In₃NPAs (space group P3m1), neutral As vacancy defect (Vac_As), 24-atom cell, μ_i = μ_i(pure element) / PBE / formation enthalpy 1.3 eV
Hf₂SSe₂Te (space group P3m1), neutral Te vacancy defect (Vac_Te), (0001) biaxial strain ε = +1.2% (indexed on the ordered crystal's axes), 24 atoms per cell / PBE+D3(BJ) (remark: doubtful) / D(E) averaged from about 0.4 eV below to about 0.4 eV above E_F 0.337 states/eV per atom
Pb3ZrHfTiO9 (space group Pm) / optB86b-vdW (remark: doubtful: it includes the strain energy of another functional's geometry) / energy relative to the composition-weighted average of Pb₃ZrTi₂O₉ and Pb₃ZrHf₂O₉ in their Pm forms 1.274 meV per atom
silicon(IV) oxide (space group P6₃22) / PBE / V/N 16 Å^3/atom [expt.: SiO2 (P3121): volume 12.56 Å³/atom (diffraction)]
FeNi₂ (space group I4/mmm), (110) surface, 3.6 Å thick layer / SevenNet-l3i5 (machine-learned potential) / surface energy 1.6 J/m²
BaPbTiSnO₆ (space group Imm2) / PBE / D_calc 6.660 g/cm3 / ⟨d_NN⟩ 2.064 Å / unit cell dimension a 5.516 Å / cell parameter along the b axis 5.572 Å / c-axis lattice parameter 9.850 Å / avg. distance from Pb to its 4 NNs 2.479 Å
GaAlNP (space group R3m), Zn-for-Al substitution (Zn_Al), 1 of 7 replaced / RPBE (remark: doubtful: it includes the strain energy of another functional's geometry) / substitutional energy 1.6 eV
SiSn (space group P6₃mc), (112̄0) surface, slab thickness 4.2 Å, H-passivated / MS2 / ionization potential (IP) 5.7 eV
cubic zinc telluride, (110) surface, 6.6 Å thick layer / PBE / ionization potential (IP) 5.3 eV [expt.: ionisation energy 5.75 eV ((110) face)]
BaSrHfTiO6 (space group I-4) / LDA+U (remark: doubtful) / hole conductivity effective mass (directional harmonic mean) 1.273 m₀
WMoAl₁₀ (space group P312), Zn-for-Al substitution (Zn_Al) (site 3 of 5), 1 of 30 replaced / PBE / D(E) averaged from about 0.4 eV below to about 0.4 eV above E_F 0.196 states/eV per atom
Al5P2As3 (space group I-4m2) / PET-MAD-S 1.6+D3(BJ) (machine-learned potential) / C44 56.65 GPa / Voigt-Reuss-Hill Poisson ratio ν_VRH 0.257 / Vickers hardness H_V from an empirical formula 6.504 GPa / polycrystalline longitudinal sound velocity 6.379 km s⁻¹ / polycrystalline transverse sound velocity 3.647 km s⁻¹ / Debye temperature from elastic wave velocities 433.1 K
TiNiSi4 (space group R-3m), Al substituting for Si (7-fold site), 1 in 16 / PBEsol / D(E) averaged from about 0.4 eV below to about 0.4 eV above E_F 0.313 states/eV per atom
Pt (space group Fm-3m), (111) surface, 9.2 Å film / EAM (force field) / surface energy 1.4 J/m² [expt.: Pt (Fm-3m): mean surface energy 2.28 J/m² (at the melting point)]
MgZn₃S₂Te₂ (space group P3m1), (112̄0) surface, 6.3 Å thick layer / PBE / EA 3.4 eV
HfGeZrTiO₈ (space group P2) / PBE (remark: doubtful) / conduction-band effective mass 1.27 m₀